First-principles data

Within DFT (r2SCAN), Mg3RhAg2 intermetallic in P4/mmm is found to have a plasma energy of 6.26 eV, a root mean square (RMS) electron velocity on the Fermi surface of 9.54 ×10⁵ m/s, a ρλ of 12.4 ×10⁻¹⁶ Ω m², a smallest principal plasma frequency of 6.09 eV, a largest intraband plasma frequency of 6.58 eV and a ρλ product along the best axis of 11.9 ×10⁻¹⁶ Ω m².
Within hybrid DFT (HSE06), Sm4Si2O7S3 in I41/amd (remark: 4f levels left out) is found to have a computed energy band gap of 3.60 eV.
GaHf5S8 (gallium hafnium sulfide) in C2/m was studied in DFT (r2SCAN), where its worst-axis ρ_0λ equals 80.2 ×10⁻¹⁶ Ω m².
Within r²SCAN+rVV10, TiSe2 (titanium selenide) in R-3m is found to have a wavelength at the reflectance minimum of 500 nm and a reflectance at the local minimum of the reflection spectrum of 20 %.
Within r²SCAN+rVV10, GaPTeS3 in P1 is found to have a mean Bader basin volume V_Bader of Ga of 14.1 Å^3, a mean Bader basin volume V_Bader of P of 12.9 Å^3, a mean Bader basin volume V_Bader of Te of 37.5 Å^3 and a mean Bader basin volume V_Bader of S of 28.8 Å^3.
Within DFT (r2SCAN), Y6C2TeS3 in C2/m is found to have a worst-axis ρ_0λ of 52.4 ×10⁻¹⁶ Ω m².
FeNi3Cu intermetallic in P21/m was studied in DFT (r2SCAN), where its iron site moment equals 3.10 μB and its copper site moment equals 0.04 μB.
C8H18N10S2 in P-1 was studied in r²SCAN+rVV10, where its E_f equals 0.05 eV per atom.
Fr3Mg2F7 (francium magnesium fluoride) in I4/mmm was studied in DFT (r2SCAN), where its E_hull equals 48 meV/atom, its crystallographic density D_x equals 6.60 g cm⁻³ and its SOC-corrected formation energy equals -3.315 eV per atom.
Within r²SCAN+rVV10, CaAs4 in P41212 is found to have an E_f of -0.51 eV per atom.
Within r²SCAN+rVV10, LiHgSnI3 (lithium mercury tin iodide) in P21/m is found to have a V/N of 37.6 Å^3/atom.
FePdCu intermetallic in P21/m was studied in DFT (r2SCAN), where its V/N equals 13.0 Å^3/atom.
Within DFT (r2SCAN), double perovskite La2MgIrO6 is found to have an E_hull of 0.0 meV/atom, an E_coh of 6.15 eV per atom, a crystallographic density D_x of 7.88 g cm⁻³, a SOC-corrected formation energy of -2.790 eV per atom and a cohesion energy calculated with SO coupling of 6.07 eV per atom.
Within r²SCAN+rVV10, KCuI2Br6 in P-1 is found to have an E_hull of 79 meV/atom, an E_coh of 2.17 eV per atom, a crystallographic density D_x of 4.07 g cm⁻³ and a SOC-corrected formation energy of -0.492 eV per atom.
Within DFT (r2SCAN), CaGeF in R-3m is found to have a modulus of rigidity of 43.9 GPa, a Young's modulus E of 108 GPa, a negative ratio of transverse to axial strain of 0.23, a crystallographic density D_x of 3.98 g cm⁻³, a bulk modulus B of 66.7 GPa and an elastic anisotropy (universal index) of 0.10.
Within DFT (r2SCAN), Ca7SiN6 in Pbcn is found to have an electric field gradient V_zz at Si of -0.36 ×10²¹ V/m² and an EFG asymmetry parameter η at the Si site of 1.
Within r²SCAN+rVV10 shifted to the HSE06 gap, RbSiH in P21/m is found to have a refractive index at 589 nm for light polarized at 4° to a of 2.30, a refractive index at 589 nm nearly normal to the ab plane of 2.89 and a refractive index n_b at 589 nm of 4.23.
Within DFT (r2SCAN), Pd4AlGe (palladium aluminum germanide) in Pmc21 is found to have an abs. cross section per particle volume (small sphere in water, 400–700 nm) of 18 μm²/μm³ and an abs. cross section per particle volume (small sphere in water, 700–1350 nm) of 4.6 μm²/μm³.
PbCu2TeO6 in P1 was studied in DFT (r2SCAN), where its spacing between the uppermost valence band and the next one of like spin equals 0.04 eV.
Within r²SCAN+U, Cu3Cr4(PO4)6 in P-1 is found to have a logarithmic volume derivative of the magnetic moment of 0.08 and a bulk modulus B of 143 GPa.
Within DFT (r2SCAN), Sc5Ag3 intermetallic in P4/mmm is found to have a worst-axis ρ_0λ of 112 ×10⁻¹⁶ Ω m².
The 119Sn Mössbauer spectrum of LaAgSn2 in Cmcm was studied in DFT (r2SCAN), where its site-averaged isomer shift δ_IS (CaSnO3 or SnO2 reference) equals 1.91 mm/s.
Within r²SCAN+rVV10, gamma-CsPbI3 is found to have an E_f of -1.17 eV per atom. Experiment gives CsPbI3 (Pnma) a formation enthalpy of -538.9 kJ/mol (solution calorimetry in DMSO).
Within DFT (r2SCAN), Y2In9Sn intermetallic in P4/mmm is found to have an ε_2 at 3 eV excluding the intraband (Drude) term of 12 and an ε_2 at 5 eV excluding the intraband (Drude) term of 3.7.